{"formula": "orthorhombic CuAlSi₂P₄", "sg": "Pmn2₁, No. 31", "xc": "HSE06", "calculated lowest direct bandgap [eV]": 1.33}
{"formula": "cubic ordered Ba₀.₇₅Ca₀.₂₅F₂", "sg": "Pm3̄m, No. 221", "xc": "r2SCAN", "magnetic moment per atom [μ_B/atom]": 0.00}
{"formula": "ReOs", "sg": "Pmma", "xc": "r2SCAN", "formation enthalpy [eV/atom]": -0.10}
{"formula": "CdAlF5", "sg": "Immm", "xc": "r2SCAN", "high-frequency relative permittivity": 2.10}
{"formula": "trigonal ZnGeP₂O₇", "sg": "P3, No. 143", "xc": "HSE06", "calculated VBM–CBM gap [eV]": 5.91}
{"formula": "rhombohedral LiCa₂Pd₃", "sg": "R3̄m, No. 166", "xc": "PBEsol", "phonon-limited electrical resistivity at 300 K in the lowest-resistivity direction [μΩ-cm]": 10.32, "ratio of the largest to the smallest principal resistivity": 1.30, "ρph(77 K) from Ziman's resistivity formula [μΩ-cm]": 1.95, "temperature coefficient of the phonon-limited resistivity at 300 K [% per K]": 0.36, "Drude relaxation time at 300 K [fs]": 24.5, "ħω_p (PBEsol) [eV]": 4.23}
{"formula": "fluorite-type AuGa₂", "xc": "r2SCAN", "calculated VBM–CBM gap [eV]": 0.00, "lab value": "band gap 0 eV (CaF2 type, a metal, no gap)"}
{"formula": "tetragonal NaPdPS₄", "sg": "I4/mcm, No. 140", "xc": "r2SCAN", "volume per atom [Å³ per atom]": 23.9, "lab value": "volume 23.33 Å³/atom (diffraction)"}
{"formula": "MgInCl3", "sg": "Cmcm", "xc": "r²SCAN+rVV10", "volume per atom [Å³ per atom]": 24.0}
{"formula": "orthorhombic Th₂NbN₃", "sg": "Immm, No. 71", "xc": "r²SCAN+rVV10", "hyperbolic window width ΔE [eV]": 0.00, "chroma C*": 9, "CIE L*": 66, "colour coordinate a*": 5, "color coordinate b*": 7, "lowest plasma energy ħω_p over all polarisations [eV]": 2.62}
{"formula": "tetragonal chromium(II) chloride (CrCl₂)", "sg": "P4₂/mnm, No. 136", "xc": "LDA", "1/α at 30.4 nm (TDDFT) [nm]": 157.2, "1/α at 58.4 nm (TDDFT) [nm]": 10.9, "TDDFT reflectance at 30.4 nm [%]": 0.21, "TDDFT reflectance at 58.4 nm [%]": 9.2, "1/e absorption depth at 30.4 nm normalised to that at 58.4 nm": 14.4}
{"formula": "tetragonal LiGe", "sg": "I4₁/amd, No. 141", "xc": "r2SCAN", "hyperbolic window width ΔE [eV]": 0.00, "chroma C*": 0.00, "CIE L*": 81, "colour coordinate a*": 0.00, "color coordinate b*": 0.00, "lowest plasma energy ħω_p over all polarisations [eV]": 5.46}
{"formula": "hexagonal CuGeI₃", "sg": "P6₃22, No. 182", "xc": "r²SCAN+rVV10", "density [g/cm^3]": 5.63, "E_compound − E_competing phases [meV/atom]": 130, "cohesive energy per atom [eV/atom]": 2.64}
{"formula": "tetragonal Hf₂Ta₅Pd", "sg": "P4/mmm, No. 123", "xc": "PBEsol with the coupling to phonons", "Sommerfeld coefficient [mJ/(mol K²)]": 32.90}
{"formula": "orthorhombic potassium dihydrogen arsenate (KH₂AsO₄)", "sg": "Fdd2, No. 43", "xc": "r2SCAN", "calculated VBM–CBM gap [eV]": 4.85}
{"formula": "millerite (nickel(II) sulfide)", "xc": "r2SCAN", "formation enthalpy [eV/atom]": -0.45, "lab value": "formation enthalpy -84.89 kJ/mol (millerite, 298.15 K)"}